Calculated properties

formula & symmetry & system & experimental value & functional & remark & result \\
\hline
L11 PtCu & #166 & neutral Pt vacancy (V$_{\mathrm{Pt}}$), 32-atom cell, Pt-rich & - & r2SCAN & - & energy of formation 1.92 eV \\
rhombohedral FePdSi$_4$ & #166 & (11$\bar{2}$0) surface, 5.6 Å film & - & SevenNet-l3i5 (machine-learned potential) & - & γ$_{surf}$ 1.43 J m-2 \\
thortveitite-type cadmium pyrovanadate & - & (110) surface, 10.9 Å film & - & PBEsol & - & ionisation energy 7.24 eV \\
GeSb2Te4 & R3m & Sn substituting for Sb (site 2 of 2), 1 in 8 & - & LDA & doubtful: it includes the strain energy of another functional's geometry & substitution energy E$_{sub}$ -0.43 eV \\
rhombohedral ZrSSe & #160 & two-dimensional structure, 1 layer & - & PBE+D3(BJ) & - & avg. NN distance r$_{NN}$ 2.620 Å; thickness between the outermost atoms 3.265 Å; lattice constant a 3.603 Å \\
fcc silver & - & substitutional Pt (Pt$_{\mathrm{Ag}}$), 1 in 27 & - & LDA & doubtful & DOS within ~0.4 eV of E$_F$ 0.227 states/eV per atom \\
In2AlN3 & P3m1 & neutral In-on-Al antisite (site 1 of 2), 36-atom cell, from the pure elements & - & PBE+D3 & doubtful: it includes the strain energy of another functional's geometry & energy of formation 2.10 eV \\
monoclinic In$_2$Al$_2$PAs$_3$ & #8 & - & - & LDA & - & separation of the closest pair of atoms 2.411 Å \\
hexagonal Li$_6$CuAl & #187 & Ag replacing Li (Ag$_{\mathrm{Li}}$) (site 1 of 2), 16.7% Ag & - & PBEsol & - & DOS within ~0.4 eV of E$_F$ 0.341 states/eV per atom \\
trigonal CdZn$_2$Te$_3$ & #156 & In replacing Zn (In$_{\mathrm{Zn}}$) (site 1 of 2), 1 in 8 & - & r2SCAN & doubtful: the moment doesn't fit the electron count, so bands are partly filled on this k-mesh & net μ$_{spin}$ per cell 0.667 μB; largest single-site spin moment (m$_{max}$) 0.142 μB \\
tetragonal GaAl$_2$N$_2$As & #119 & - & - & r2SCAN & - & DOS within ~0.2 eV of E$_F$ 0.116 states/eV per atom \\
tetragonal lanthanum dicarbide & #139 & - & - & r2SCAN & - & DOS within ~0.2 eV of E$_F$ 0.327 states/eV per atom; mean magnitude of the group velocity on the Fermi surface 7.545 10⁵ m/s \\
hafnium diselenide & - & two-dimensional structure & - & PBE & - & CBM depth below vacuum 4.94 eV \\
orthorhombic GaAl$_2$AsSb$_2$ & #44 & - & - & rSCAN & - & electron effective mass m* 0.17 m0 \\
TaW2 & Fmmm & Nb substituting for W, under -1.2% of biaxial strain in the (001) plane ({110} on the underlying cubic axes), 6.25% Nb & - & PBE & - & DOS within ~0.4 eV of E$_F$ 0.537 states/eV per atom \\
tetragonal AgAl$_3$ & #123 & Si replacing Al (Si$_{\mathrm{Al}}$) (next to 4 Ag and 8 Al), under -1% of biaxial strain in the (001) plane, 8.33% Si & - & RPBE+D3 & - & DOS within ~0.4 eV of E$_F$ 0.373 states/eV per atom \\
rhombohedral InGaSe$_2$ & #160 & two-dimensional structure, 3 layers & - & PBE+D3(BJ) & doubtful & CBM depth below vacuum 4.92 eV \\
monoclinic Ge$_2$STe & #8 & (010) surface, 9.9 Å film & - & PBEsol & - & avg. NN distance r$_{NN}$ 2.509 Å; separation of the film's two opposite outermost atomic planes 8.139 Å; separation of the closest pair of atoms 2.285 Å \\
tetragonal SnGe$_3$ & #115 & neutral Ge vacancy (V$_{\mathrm{Ge}}$) (next to 2 Ge and 2 Sn), 32-atom cell & - & LDA & - & DOS within ~0.4 eV of E$_F$ 0.224 states/eV per atom \\
rhombohedral MoW$_2$N$_3$ & #155 & neutral W vacancy (V$_{\mathrm{W}}$), 24-atom cell, from the pure elements & - & PBE & - & energy of formation -2.13 eV \\
tetragonal FePt$_2$Ni & #123 & (110) surface, 5.8 Å film & - & PBE & - & avg. NN distance r$_{NN}$ 2.626 Å; separation of the film's two opposite outermost atomic planes 3.774 Å; separation of the closest pair of atoms 2.607 Å \\
monoclinic hafnium germanate & #11 & - & HfGeO4 (I41/a): volume = 10.34 Å³/atom (diffraction) & PBE & - & volume 11.7 Å³/atom \\
monoclinic AuAlV$_2$O$_7$ & #5 & Zr replacing vanadium (Zr$_{\mathrm{V}}$), 1 in 6 & - & PBEsol & - & calculated largest energy gap near the Fermi level 0.931 eV; calculated E$_{LUMO}$ − E$_{HOMO}$ 0.330 eV \\
orthorhombic Ni$_2$GeSi & #26 & (010) surface, 11.5 Å film & - & PBE & - & γ$_{surf}$ 1.90 J m-2 \\
Hg6SeTe5 & Cm & - & - & PBEsol & - & volume 33.5 Å³/atom \\
trigonal MgHgZnTe$_3$ & #156 & - & - & r2SCAN & - & volume 32.6 Å³/atom \\
hexagonal TiCo$_6$Si$_6$ & #191 & - & - & rSCAN & doubtful: it includes the strain energy of another functional's geometry & formation energy from the elements -0.44 eV atom⁻¹ \\
tetragonal KCdSb & #129 & S replacing Sb (S$_{\mathrm{Sb}}$), 1 in 8 & - & LDA & - & substitution energy E$_{sub}$ -0.54 eV \\
Ta3Nb2 & C2/m & (001) surface, 5.1 Å film & - & PBE & doubtful: it includes the strain energy of another functional's geometry & γ$_{surf}$ 2.44 J m-2 \\
trigonal MgZnO$_2$ & #156 & (11$\bar{2}$0) surface, 4.9 Å film & - & PBEsol+D3(BJ) & - & ionisation energy 5.53 eV \\
vacancy-ordered double perovskite cesium tellurium chloride & #225 & (111) surface, 18.7 Å film & - & PBE & - & CBM depth below vacuum 3.36 eV \\
wurtzite AlN & P63mc & Cd substituting for Al, 1 in 18 & - & LDA & - & net μ$_{spin}$ per cell 0.940 μB; largest single-site spin moment (m$_{max}$) 0.114 μB \\